Computed values

AgLuBaTe3 (Cmcm, #63)
functional: r²SCAN
bulk modulus: 39 GPa

ScZnCu3Te4 (P-43m, #215)
functional: r²SCAN
bulk modulus: 56 GPa

hcp Ru (P63/mmc)
functional: r²SCAN
bulk modulus: 340 GPa
expt.: bulk modulus 321 GPa

TaHfAlO6 (P21/c, #14)
functional: r²SCAN
bulk modulus: 155 GPa